First-principles data

TcReTi (space group Cmcm, #63), wavelength: 633, thickness: 10 by PBEsol, for the best-conducting or the mean polarisation (remark: above a zero of ε1 at 1.04 eV that is too damped to count) → energy of the lowest-lying plasmon mode for the most conducting or the mean polarization 15.61 eV
PbSr2Na2O5 (space group P-1, #2) by a learned potential, Reuss's bound at 300 K, on a structure that the potential relaxed and DFT didn't → MLIP-predicted bulk modulus (Reuss average) at 300 K 69.8 GPa
lutetium carbodiimide (space group C2/m, #12) by rev-vdW-DF2 → atomic volume 15.3 Å³/atom; vs measured: Lu2(CN2)3 (R32): volume = 15.16 Å³/atom (293 K, diffraction)
1T-palladium ditelluride by rev-vdW-DF2 → E_f -0.34 eV per atom; vs measured: formation enthalpy = -75.75 kJ/mol (298.15 K, solution calorimetry)
Nb7Sr4Na5O24 (space group R3, #146) by G₀W₀@r2SCAN → offset of the lowest direct bandgap above the fundamental bandgap in one-shot GW before excitonic corrections 0.03 eV
Hg2InNbF6 (space group P-31m) by r2SCAN+rVV10 → net spin moment 0.00 μB per atom
LuBiTe (space group P4/nmm) by r²SCAN → planar-surface αs 48 %, −ε′/ε″ (633 nm) 0.00, reflectivity R(λ = 633 nm) 40 %, luminous transmittance in daylight (10 nm film) 53 %
ZrLu2F10 (space group P2_1, #4) by r²SCAN → atomic volume 17.9 Å³/atom
AlGaAs2 (space group R3m, #160) by r2SCAN+rVV10 → net spin moment 0.00 μB per atom
Ta2NbN5 (space group Cmcm) by r²SCAN → binding energy of the indirect exciton with lattice screening 0.0019 eV, lowest exciton binding energy including phonon screening 0.0019 eV, radius of the lowest excitonic state with phonon screening 73.3 Å, relative decrease in lowest-exciton binding energy from ionic screening 95 %, energy below which phonons contribute 90% of the ionic screening 112 meV
chlorargyrite (silver chloride) by r²SCAN → atomic volume 21.3 Å³/atom; vs measured: volume = 21.33 Å³/atom (diffraction)
Be2Ti3Si3 (space group P-62m, #189) by a learned potential, on a structure that the potential relaxed and DFT didn't → volume of the MLFF-optimized structure without DFT optimization 13.14 Å³/atom, ΔEf with both energy and relaxation from an ML potential instead of DFT -0.488 eV per atom, MLP-predicted formation energy with respect to competing phases for a structure relaxed by the MLP only, without DFT 85 meV atom⁻¹
Ti2AlC MAX phase (space group P63/mmc), wavelength: 450, thickness: 10 by PBE, for the best-conducting or the mean polarisation → energy of the lowest-lying plasmon mode for the most conducting or the mean polarization 16.05 eV
Cu2Li3P2 (space group P-4m2, #115) by GGA-PBEsol → net spin moment 0.00 μB per atom
LiK2BAs2 (space group Cccm, #66) by r2SCAN+rVV10 → E_f -0.44 eV per atom
Ti4C3O (space group Pm-3m, #221) by r²SCAN → E_f -1.47 eV per atom